DFT results

SevenNet-l3i5 (machine-learned potential) predicts that Hg1 O1 Si1 Sn1 (space group R3m) (remark: without LO-TO splitting) has a highest Γ-point phonon frequency of 547 cm-1. As measured, HfS2 (P-3m1) has a highest zone-centre phonon of 340.2 cm⁻¹ (1T, 300 K, Raman scattering). DFT (LDA) predicts that CdI2-type HfS2 (remark: without LO-TO splitting) has a highest Γ-point phonon frequency of 340 cm-1. DFT-PBEsol gives Bi1 Ga1 In2 Sb2 (space group Imm2) (remark: without LO-TO splitting) a highest Γ-point phonon frequency of 192 cm-1. PET-MAD-S 1.6 (machine-learned potential) predicts that Mg2PBr (space group P3m1) (remark: without LO-TO splitting) has a highest Γ-point phonon frequency of 333 cm-1. PET-OMat-S (machine-learned potential) gives fluorite-type PtSn2 (space group Fm-3m) (remark: without LO-TO splitting) a highest Γ-point phonon frequency of 129 cm-1. As measured, Si0.75Ge0.25 (diamond-type random alloy, Fd-3m) has a highest zone-centre phonon of 502 cm⁻¹ (film, 300 K, Raman scattering). SevenNet-l3i5 (machine-learned potential) predicts that Ge1 Si3 (space group R3m) (-0.75% (0001) biaxial strain) (remark: without LO-TO splitting) has a highest Γ-point phonon frequency of 444 cm-1. In the lab, unstrained WSe2 (P63/mmc) shows a highest zone-centre phonon of 310 cm⁻¹ (resonant Raman scattering). PBE+D3(BJ) gives 2H-WSe2 (+1.6% axial strain along [1-100] at fixed cross-section) (remark: without LO-TO splitting) a highest Γ-point phonon frequency of 305 cm-1. DFT-PBEsol gives Ge1 Sn1 (space group P63mc) (under uniaxial strain of -2.4% in the [0001] direction) (remark: without LO-TO splitting) a highest Γ-point phonon frequency of 233 cm-1. MACE-MPA-0+D3(BJ) (machine-learned potential) gives O8 Si1 Ti1 Zr2 (space group I-4) (remark: without LO-TO splitting) a highest Γ-point phonon frequency of 794 cm-1. PET-OMat-S (machine-learned potential) gives Hf1 N2 W1 (space group P-6m2) (remark: without LO-TO splitting) a highest Γ-point phonon frequency of 546 cm-1. MACE-MPA-0 (machine-learned potential) gives Al2 In1 S6 Sc1 (space group R3) (remark: without LO-TO splitting) a highest Γ-point phonon frequency of 332 cm-1. As measured, unstrained GaS (hexagonal layered, P63/mmc) has a highest zone-centre phonon of 360 cm⁻¹ (300 K, Raman spectroscopy). PET-MAD-S 1.6+D3(BJ) (machine-learned potential) predicts that beta-GaS (space group P63/mmc) (+3% biaxial strain in the (0001) plane) (remark: without LO-TO splitting) has a highest Γ-point phonon frequency of 348 cm-1. When GaAs (F-43m) is measured, the highest zone-centre phonon is 268.2 cm⁻¹ (far-infrared ellipsometry). GFN1-xTB (tight binding) predicts that zinc-blende GaAs (remark: without LO-TO splitting) has a highest Γ-point phonon frequency of 213 cm-1. DFT-PBEsol gives Pd2NCl (space group P-4m2) (remark: without LO-TO splitting) a highest Γ-point phonon frequency of 713 cm-1. DFT-PBE predicts that CuAu-ordered AlGaN2 (remark: without LO-TO splitting) has a highest Γ-point phonon frequency of 671 cm-1. PET-MAD-S 1.6+D3(BJ) (machine-learned potential) gives As4 I4 S1 Se3 (space group Pm) (remark: without LO-TO splitting) a highest Γ-point phonon frequency of 355 cm-1. RPBE gives As2 Hg1 O6 (space group P-31m) (remark: without LO-TO splitting) a highest Γ-point phonon frequency of 658 cm-1. PET-MAD-S 1.6 (machine-learned potential) gives WO3 (space group P4/nmm) (+0.8% biaxial strain in the (001) plane) (remark: without LO-TO splitting) a highest Γ-point phonon frequency of 993 cm-1. DFT (LDA) gives CdZn3O4 (space group P3m1) (remark: without LO-TO splitting) a highest Γ-point phonon frequency of 597 cm-1. DFT-PBE predicts that Ru1 Si1 (space group P213) (same cell size and shape as CoSi) (remark: without LO-TO splitting) has a highest Γ-point phonon frequency of 559 cm-1. GFN1-xTB (tight binding) gives Al4 As1 P2 Sb1 (space group P-42m) (remark: without LO-TO splitting) a highest Γ-point phonon frequency of 392 cm-1. optB88-vdW gives As1 In2 P1 (space group P-4m2) (under an applied pressure of 2 GPa) (remark: without LO-TO splitting) a highest Γ-point phonon frequency of 294 cm-1. PET-OMAD-S (machine-learned potential) gives Ba1 Ca1 O6 Ti2 (space group Fm-3m) (+2% (110) biaxial strain) (remark: without LO-TO splitting) a highest Γ-point phonon frequency of 768 cm-1. DFT (r2SCAN) predicts that La5 Pb3 (space group P63/mcm) (remark: without LO-TO splitting) has a highest Γ-point phonon frequency of 122 cm-1. CHGNet 0.3.0 (machine-learned potential) predicts that Ta1 Ti1 (space group Cmmm) (under uniaxial strain of -1.2% in the [100] direction) (remark: without LO-TO splitting) has a highest Γ-point phonon frequency of 148 cm-1. DFT-PBE gives Li1 Mg1 Sn1 (space group P63/mmc) (remark: without LO-TO splitting) a highest Γ-point phonon frequency of 277 cm-1. DFT (r2SCAN) predicts that Al1 As2 In2 Sb1 (space group P3m1) (remark: without LO-TO splitting) has a highest Γ-point phonon frequency of 318 cm-1. DFT-PBEsol predicts that an ultrathin sheet of As2 Br1 Cl1 Zr2 (remark: without LO-TO splitting) has a highest Γ-point phonon frequency of 275 cm-1. DFT (r2SCAN) predicts that Hf1 Mg2 O6 Zr1 (space group P4/mmm) (remark: without LO-TO splitting) has a highest Γ-point phonon frequency of 873 cm-1. PET-MAD-S 1.6 (machine-learned potential) predicts that Ba1 F4 Sr1 (space group P4/mmm) (remark: without LO-TO splitting) has a highest Γ-point phonon frequency of 339 cm-1. Measurements on B1 N1 (zinc blende, F-43m) at ambient pressure find a highest zone-centre phonon of 1055 cm⁻¹ (UV Raman). DFT-PBE predicts that B1 N1 (space group F-43m) (under an applied pressure of 6 GPa) (remark: without LO-TO splitting) has a highest Γ-point phonon frequency of 1048 cm-1. DFT-PBE predicts that NiAs-type FeS (space group P63/mmc) (on the lattice of FeSe) (remark: without LO-TO splitting) has a highest Γ-point phonon frequency of 198 cm-1.